[HLE17] AgGaTe2 (I-42d), +3% biaxial strain in the (110) plane, other dimensions held: calculated minimum vertical band gap = 0.682 eV [experiment: unstrained AgGaTe2 (chalcopyrite, I-42d): band gap = 1.31 eV (300 K, direct)]
[RS-DDH] rhombohedral Na₂Li₂CaP₂ (R3̄m, no. 166): calculated minimum vertical band gap = 2.207 eV
[HSE06+D3(BJ)] trigonal Hf₃PtSe₈ (P3̄m1, no. 164): calculated minimum vertical band gap = 1.484 eV, Voigt–Reuss–Hill shear modulus = 33.86 GPa, modulus of elasticity (Hill average) = 82.12 GPa, C11 = 144.7 GPa, C12 = 31.40 GPa, C13 = 16.89 GPa
[r2SCANh] trigonal RbNaZn₂As₂ (P3̄m1, no. 164), constrained to the RbNaZn₂P₂ lattice: calculated minimum vertical band gap = 1.524 eV
[DFT (r2SCAN)] thortveitite-type Sc2Ge2O7 (C2/m): calculated minimum vertical band gap = 5.102 eV
[hybrid DFT (HSE06)] monoclinic Ga₃BAsSb₂P (Pm, no. 6) (remark: doubtful): calculated minimum vertical band gap = 0.422 eV
[BLYP] wolframite-type MgMoO₄, external pressure of 2 GPa: calculated minimum vertical band gap = 2.296 eV [experiment: MgMoO4 (C2/m) at ambient pressure: band gap = 4.97 eV (single crystal, optical absorption edge)]
[hybrid DFT (HSE06)] Sn2Pb3Se2Te3 (R3m), -2.4% uniaxial strain along [1-100]: calculated minimum vertical band gap = 0.560 eV
[hybrid DFT (HSE06)] AlN (F-43m), at 8 GPa: calculated minimum vertical band gap = 5.919 eV [experiment: AlN (F-43m): smallest direct gap = 5.93 eV (film, spectroscopic ellipsometry)]
[HSE06+D3(BJ)] hexagonal WMo₃S₈ (P6̄m2, no. 187), shear strain of +1.12% between the [11̄00] and [0001] directions: calculated minimum vertical band gap = 2.112 eV, strain energy = 0.194 meV atom⁻¹, shear stress = 0.320 GPa
[hybrid DFT (HSE06)] trigonal Ba₃SrNb₂O₉ (P3̄m1, no. 164), -2.4% biaxial strain parallel to (0001): calculated minimum vertical band gap = 4.575 eV
[HISS+SOC] orthorhombic SrCaSb₂O₄Cl₂ (Amm2, no. 38): calculated minimum vertical band gap = 4.869 eV, hole eff. mass (directional harmonic avg.) = 2.192 m0, Voigt–Reuss–Hill shear modulus = 19.83 GPa, modulus of elasticity (Hill average) = 53.25 GPa, Poisson's ratio νH in the Hill approximation = 0.342, speed of sound (longitudinal, polycrystalline) = 4.192 km/s
[HISS] cubic Ga₈P₇As (F4̄3m, no. 216): calculated minimum vertical band gap = 2.371 eV
[LAK] monoclinic In₃GaSeS₃ (Pm, no. 6), -1% biaxial strain parallel to (001): calculated minimum vertical band gap = 2.396 eV
[HISS+SOC] monoclinic Sr₂Zn₃CdO₆ (C2, no. 5): calculated minimum vertical band gap = 3.385 eV, Voigt–Reuss–Hill shear modulus = 49.83 GPa, modulus of elasticity (Hill average) = 132.4 GPa, Poisson's ratio νH in the Hill approximation = 0.329, speed of sound (longitudinal, polycrystalline) = 5.591 km/s, isotropic aggregate VS = 2.824 km/s
[DFT (r2SCAN)] rhombohedral InGa₆P₅As₂ (R3m, no. 160): calculated minimum vertical band gap = 0.863 eV
[RS-DDH] rhombohedral BaSrTe₂ (R3̄m, no. 166), under uniaxial strain of +3% in the [112̄0] direction: calculated minimum vertical band gap = 3.201 eV
[hybrid DFT (HSE06)] rhombohedral Cd₂Zn₂S₃Te (R3m, no. 160), -1% biaxial strain parallel to (0001): calculated minimum vertical band gap = 0.440 eV
[DFT (r2SCAN)] rhombohedral Y₂OSeF₂ (R3̄m, no. 166): calculated minimum vertical band gap = 3.364 eV
[hybrid DFT (HSE06)] rhombohedral NaKF₂ (R3̄m, no. 166): calculated minimum vertical band gap = 8.147 eV
[optB86b-vdW] tetragonal InPO₄ (I4̄, no. 82), constrained to the GaPO₄ lattice: calculated minimum vertical band gap = 4.041 eV
[hybrid DFT (HSE06)] Sr3Al2As4 (C2/c), +1.5% biaxial strain in the (100) plane: calculated minimum vertical band gap = 1.869 eV
[MN12-SX] orthorhombic MgAl₂O₄ (Imma, no. 74): calculated minimum vertical band gap = 7.012 eV
[hybrid DFT (HSE06)] hexagonal LiO (P6̄m2, no. 187): calculated minimum vertical band gap = 4.547 eV [experiment: LiO (P63/mmc): optical gap = 3.0 eV (powder, 295 K, UV/Vis diffuse reflectance)]